According to DFT (PBEsol), V2S3 [R-3c, no. 167] has a mean atomic volume of 15.0 Å^3/atom.

At the DFT (PBEsol) level, Ti2TaAl9 (100) [C2/m, no. 12] (13.7 Å slab) shows a calculated energy band gap of 0.00 eV.

At the rev-vdW-DF2 level, LaScCu4 [P6/mmm, no. 191] (remark: doubtful: it includes the strain energy of another functional's geometry) shows a ΔEf of -0.25 eV per atom.

According to vdW-DF2, the (110) surface of Al2SbBi [I-42d] (4.4 Å film) (remark: doubtful: the result may owe much to the strain of another method's geometry) has a calculated direct gap Eg,dir of 1.643 eV.

According to optPBE-vdW, a neutral Rh-on-Ru antisite (site 3 of 3) in Y2Ru3RhSi4 [P-4m2] (30-atom cell, from the pure elements) (remark: doubtful: it includes the strain energy of another functional's geometry) has an E_f of -0.48 eV.

At the r2SCAN+rVV10+SOC level, a Bi-on-Ge substitution in Ti4Co7Ge6 [Im-3m, no. 229] (substituted fraction x = 1/12) (remark: doubtful: it includes the strain energy of another functional's geometry) shows a ΔE_sub of 2.70 eV.

At the DFT (PBEsol) level, ScPd4Au3 [I4/mmm, no. 139] shows a ΔEf of -0.49 eV per atom.

At the DFT (PBEsol) level, a Cu-on-Ti substitution (15-fold site) in Ti5Si3 [P6_3/mcm, no. 193] (substituted fraction x = 1/20) shows a cell length a of 7.383 angstrom, a cell length c of 5.084 angstrom, an average distance from the dopant site to its 15 nearest neighbors of 2.965 angstrom and a ΔV_atom/V_atom of -0.594 %.

According to HSE03, PdNi2Al3 (110) [P4/mmm, no. 123] (10.3 Å slab) has a vacuum work function of 4.86 eV.

At the DFT (r2SCAN) level, ordered Cd0.4Hg0.4Zn0.2S [Cm, no. 8] shows a directionally averaged hole effective mass (harmonic mean) of 0.261 m₀.

At the r2SCAN+SOC level, the neutral La vacancy in La3IrIn3Sn2 [P31m, no. 157] (supercell size: 27 atoms) shows an average DOS within approximately ±0.4 eV of the Fermi level of 0.357 states/eV per atom.

At the HSE06+D3(BJ) level, a sheet of Ga4Se3S [C2/m] (3 layers) shows a calculated direct gap Eg,dir of 2.318 eV.

At the GW (G0W0 from r2SCAN) level, cristobalite SiO2 (101) [P4_12_12, no. 92] (4.1 Å slab) (remark: doubtful) shows a calculated direct gap Eg,dir of 10.04 eV. Experimentally, bulk SiO2 (P42/mnm) has an optical gap of 8.75 eV (single crystal, 290 K, optical absorption threshold).

According to PET-OMat-S (machine-learned potential), the (100) surface of KH2MnPO5 [Pmn21] (5.7 Å film) (remark: not the ground state) has a surface formation energy of 0.39 J/m2.

According to DFT (PBEsol), a Hf-on-Ti substitution in TiRu2NiAl2 [P4mm, no. 99] (substituted fraction x = 1/4) has a ΔE_sub of 0.34 eV.

According to DFT (r2SCAN), Au3Cu2Ge [P4/mmm, no. 123] has a cell length a of 3.135 angstrom, a cell length c of 9.598 angstrom, a theoretical density of 13.92 g/cm3, a mean NN distance of 2.702 angstrom and a minimum nearest-neighbour distance of 2.658 angstrom.

According to r2SCAN+rVV10, Sn3Ge4C [P3m1, no. 156] has a calculated energy band gap of 0.00 eV.

According to DFT (r2SCAN), ordered WSi1.5Ge0.5 (010) [Amm2, no. 38] (6.9 Å slab) has a surface formation energy of 2.23 J/m2.

At the DFT (PBEsol) level, the (11-20) surface of Co4NiCu2 [R-3m] (6.2 Å film) shows a vacuum work function of 4.62 eV.

At the optB88-vdW level, a neutral Te-on-Bi antisite (site 2 of 2) in Ba8Bi5Te [I-4, no. 82] (28-atom cell, chemical potentials of the pure elements) (remark: doubtful: it includes the strain energy of another functional's geometry) shows an E_f of -1.90 eV.

At the r2SCAN+rVV10 level, a Pt-on-Pd substitution (next to 8 Pd and 4 Ta) in TaPd6Te [P4/mmm, no. 123] (substituted fraction x = 1/24) shows an average DOS within approximately ±0.4 eV of the Fermi level of 0.492 states/eV per atom.

According to optPBE-vdW, a neutral Co-on-Ti antisite (next to 4 Co, 1 Rh and 9 Ti) in Ti4RhCo [P4/mmm, no. 123] (supercell size: 24 atoms) (remark: doubtful) has a net μ_spin per cell of 2.295 Bohr magnetons.

At the DFT (PBEsol) level, LaRu2AlO6 [Pmn2_1, no. 31] shows a mean atomic volume of 10.8 Å^3/atom.

At the r2SCAN+SOC level, Cd substituting for In in BaAuZnIn [R3m] (1 in 8) (remark: doubtful: it includes the strain energy of another functional's geometry) shows a ΔE_sub of 0.23 eV.